Simulation summary

In experiments on unstrained Li (Im-3m), the volume is 21.63 Å³/atom (293 K, diffraction). With rev-vdW-DF2, we obtain for Li (space group Im-3m) (-0.8% biaxial strain in the (001) plane) a V/N of 20.4 Å3/atom. Measurements on unstrained KO3Br (R3m) find a volume of 16.95 Å³/atom (diffraction). With LDA, we obtain for KO3Br (space group R3m, no. 160) (+2.4% isotropic strain within the (0001) plane) a V/N of 15.5 Å3/atom. With PBEsol, we obtain for ordered Mg0.5Zn0.5O (space group P4/mmm, no. 123) a V/N of 9.5 Å3/atom. With PBEsol, we obtain for WMoBSi (space group P3m1, no. 156) a V/N of 12.8 Å3/atom. Measurements on unstrained TiC (Fm-3m) find a volume of 10.13 Å³/atom (diffraction). Calculations on B1 TiC (+0.8% isotropic strain within the (110) plane) with MEAM (force field) yield a V/N of 10.9 Å3/atom. With PET-MAD-S 1.6 (machine-learned potential), we obtain for Nb6SnPb (space group Pm-3, no. 200) a V/N of 19.0 Å3/atom. Calculations on D022 TiAl3 with PBEsol yield a V/N of 15.6 Å3/atom. In the lab, TaN (P-6m2) shows a volume of 10.78 Å³/atom (diffraction). With PET-OMAD-S (machine-learned potential), we obtain for theta-TaN (space group P-6m2, no. 187) a V/N of 10.6 Å3/atom.